{"compound": "ZrO2", "space_group": "P42/nmc", "system": "(100) surface, 7.2 Å film", "method": "HSE06@PBE", "computed direct gap E_g,dir [eV]": 5.428, "experiment": "ZrO2 (tetragonal, P42/nmc): smallest direct gap 5.87 eV (film, nanostructure, 5 nm layers in Al2O3 nanolaminate, Al2O3 absorption subtracted, optical transmission and reflection)"}
{"compound": "GeO4Sn", "space_group": "#65", "method": "r2SCAN", "computed direct gap E_g,dir [eV]": 1.678}
{"compound": "AgCl2Cs(001) slab", "space_group": "#63", "system": "11.6 Å film", "method": "PBE", "computed direct gap E_g,dir [eV]": 2.716}
{"compound": "Al3AsSb2(010) slab", "space_group": "#44", "system": "19.0 Å film", "method": "PBE0@PBE", "computed direct gap E_g,dir [eV]": 2.257}
{"compound": "zinc-blende GeSi(110) slab", "system": "9.9 Å film, hydrogen-capped", "method": "HSE06@PBE", "computed direct gap E_g,dir [eV]": 1.704}
{"compound": "BN(110) slab", "space_group": "#216", "system": "19.1 Å film", "method": "HSE06@PBE", "computed direct gap E_g,dir [eV]": 4.571, "experiment": "BN (hexagonal (h-BN), P63/mmc): smallest direct gap 6.4 eV (film, 300 K, photocurrent spectroscopy)"}
{"compound": "gamma-O2Te(010) slab", "system": "10.2 Å film", "method": "HSE06@PBE", "computed direct gap E_g,dir [eV]": 4.250, "experiment": "bulk O2Te (alpha-O2Te (paratellurite), P41212): smallest direct gap 3.79 eV (powder, diffuse reflectance spectroscopy)"}
{"compound": "SnGeSe2", "space_group": "Pmc21", "system": "sheet, 2 layers", "method": "PBE0@PBE", "computed direct gap E_g,dir [eV]": 1.864}
{"compound": "CdPSbSn(11-20) slab", "space_group": "#160", "system": "6.6 Å film", "method": "PBE+D3", "remark": "doubtful: the gap is so narrow that the bands may be crossed or inverted", "computed direct gap E_g,dir [eV]": 0.074}
{"compound": "rock-salt BaS", "space_group": "Fm-3m", "system": "(001) surface, 12.9 Å film", "method": "PBE", "computed direct gap E_g,dir [eV]": 2.169, "experiment": "bulk BaS (NaCl type, Fm-3m): smallest direct gap 3.94 eV (single crystal, 2 K, direct gap at X point)"}
{"compound": "ClCsITl(110) slab", "space_group": "#99", "system": "6.8 Å film", "method": "HSE06@PBE", "computed direct gap E_g,dir [eV]": 4.105}
{"compound": "OSTh(100) slab", "space_group": "#129", "system": "3.9 Å film", "method": "HSE06", "computed direct gap E_g,dir [eV]": 4.653, "experiment": "OSTh (P4/nmm): optical gap 2.22 eV (at an unstated temperature, by optical absorption, on a single crystal)"}